Calculated properties

Crystal; Space group; Method; Atomic volume [Å^3/atom]; lab value
ZrCuTlS3; Cmcm; r2SCAN; 21.7; -
Ga4Co3Mn; I4/mmm; r2SCAN; 12.3; -
NbLiN2; Pnma; HSE06; 11.7; -
AlTe; R3m; HSE06+D3; 29.3; -
Ca3FeSi2O8; Pmc21; r2SCAN+U; 12.9; -
CdBiO2Cl; P21/m; r2SCAN+D4; 18.7; volume 18.65 Å³/atom (293 K, diffraction)
Zr2SrO5; Cmcm; r2SCAN; 14.5; -
RuZr3; I-42m; r2SCAN; 20.6; -
KPt2In5; Immm; r2SCAN; 24.4; -
Ag2ZnGeSeS3; Cm; r2SCAN; 22.2; -
NiZnLa2O6; R-3; r2SCAN+U; 11.5; -
Ti2Y3N4; P-3m1; rev-vdW-DF2; 13.7; -